crystal, symmetry, case, functional, volume [Å³ per atom], experiment
rhombohedral As8Te9, R-3m, -, PBE+D3(BJ), 26.1, -
trigonal ZnCd2S2Se, P3m1, biaxially strained by +0.75% in the (0001) plane, PBEsol, 24.2, -
orthorhombic ZrHfN, Cmmm, at 4 GPa, MACE-MPA-0 (machine-learned potential), 15.6, -
trigonal MoHfN, P3m1, -, PBEsol, 13.5, -
SnCd3Se2Te2, P4mm, -, rev-vdW-DF2, 26.6, -
dhcp palladium, -, -, GFN1-xTB (tight binding), 15.8, Pd (Fm-3m): volume 14.75 Å³/atom (diffraction)
TiSnSe4, P-3m1, +0.5% biaxial strain in the (0001) plane, LDA, 22.6, -
monoclinic SbFeO2F2, C2/c, biaxially strained by +2% in the (100) plane, SevenNet-0 (machine-learned potential), 14.3, "unstrained SbFeO2F2 (C2/c): volume 13.15 Å³/atom (293 K, diffraction)"